Computed values

Mn12Ge5 (R32) by DFT-PBEsol (remark: doubtful) -> ΔH_f -0.10 eV per atom
MoW3Rh8 (Pm) by DFT-HSE06 -> DOS within ~0.4 eV of E_F 0.532 states/eV per atom
RbLiAgF6 (No. 163) by mBEEF (remark: doubtful: it includes the strain energy of another functional's geometry) -> ΔH_f -1.97 eV per atom
C6H5BrN2 (No. 2), at 4 GPa by HSE06+D3 -> a 5.684 Å, b 7.337 Å, unit-cell edge length c 7.811 Å, ρ 2.193 g/cm^3, nearest-neighbor distance averaged over all atoms 1.180 Å
AgAu2Pb (No. 36), -0.75% biaxial strain in the (100) plane by MACE-MPA-0 (machine-learned potential) -> strain-induced change in total energy 0.265 meV/atom, mean in-plane stress σ_∥ (positive = tensile) -0.252 GPa
Sc4P3Bi (Pm-3m) by DFT-PBEsol -> ΔH_f -1.19 eV per atom
Zr4Cu (No. 12) by PET-OMAD-S (machine-learned potential) -> ΔH_f -0.06 eV per atom
Cs2BaCdAs2 (No. 49) by DFT-r2SCAN -> V/N 38.2 A^3/atom
Hf2SnSSe5 (No. 156), +1% biaxial strain in the (0001) plane by MGGAC -> calculated E_g 1.25 eV
Cu3IrIn8 (No. 221), at 1.5 GPa by r2SCAN+SOC (remark: doubtful) -> DOS within ~0.4 eV of E_F 0.401 states/eV per atom
ZrTaCoSi2 (I-4m2) by DFT-r2SCAN -> elastic stiffness coefficient c13 122.3 GPa, elastic stiffness coefficient c33 304.2 GPa, elastic stiffness coefficient c44 55.32 GPa, largest on-site spin moment 1.504 μ_B, ν_VRH 0.330, polycrystalline longitudinal elastic wave velocity v_l 5.578 km s⁻¹
Ti3Ni4Ge4 (Immm) by PET-OMat-S (machine-learned potential) -> wavenumber of the lowest-lying optical phonon at the Brillouin zone centre (negative if imaginary) 91.73 cm⁻¹
tin selenide (No. 139) by rev-vdW-DF2 (remark: doubtful) -> n at 589 nm 4.809 [expt.: SnSe (Pnma): refractive index 3.8 (at 589 nm)]
CsCl-type CsBr (Pm-3m), -2.4% biaxial strain in the (110) plane by G0W0+BSE -> BSE refractive index at 589 nm 1.784 [expt.: unstrained CsBr (Pm-3m): refractive index 1.67 (infrared optical material)]
Ti3Pt (No. 223) by DFT-PBEsol -> V/N 15.4 A^3/atom [expt.: volume 15.91 Å³/atom (diffraction)]
Au3Ni4 (C2/m), no spin by AM05 (remark: doubtful: it includes the strain energy of another functional's geometry) -> total energy relative to the FM-initialised calculation 3.39 meV per Ni atom